compound; space group; system; lab value; functional; computed energy gap [eV]
cubic antiperovskite Mg₃NP; -; -; -; DD-r2SCANH; 2.75
ZrS₃ (zirconium trisulfide); P2₁/m; uniaxially strained by +3% along [010], zero transverse strain; unstrained ZrS3 (monoclinic, P21/m): optical gap 2.17 eV (single crystal, optical transmission); rVV10; 1.31
AgC₂N₃ (silver dicyanamide); Cmcm; -; -; HSE06+D3; 4.31
Al₂Ir₃Mn₃Ta₃Tl; Imm2; -0.75% (001) biaxial strain; -; r2SCAN meta-GGA; 0.40
KLiMgSe₂; I4̄m2; -; -; SCAN0; 4.51
ordered Mg₀.₂₅Zn₀.₇₅SiAs₂; P1; -; -; GGA-PBEsol; 1.00
InAl2GaAs2Sb2; Pm; -; -; MS0; 0.37
SeTe₂; Cmcm; -; -; r2SCAN+D3(BJ); 0.00
Ti3RhZn2; P4mm; -; -; vdW-DF3-opt1; 0.00
C₃Lu₂N₆; C2/m; -; -; HSE06 hybrid DFT; 3.58
rutile niobium dioxide; -; fixed MoO₂ cell; unstrained NbO2 (I41/a): band gap 0.88 eV; PBEsol+DMFT; 0.00
NNbO₂Sr; P4mm; -; NNbO2Sr (alloy, I4/mcm): band gap 1.9 eV (optical absorption edge); TASK; 2.59
wurtzite GaN; P63mc; +4.5% shear strain between [0001] and [1-100]; unstrained GaN (2H, P63mc): band gap 3.4 eV; M06-SX; 3.46
BiGeO₅Sb; Cm; [001] axis strained uniaxially by +1.6%; -; HSE06 hybrid DFT; 3.46
In2Ga2N3As; Cm; -; -; HSE06 hybrid DFT; 0.00
AsLuNbO₈Y; I4̄m2; -; -; HSE06 hybrid DFT; 5.84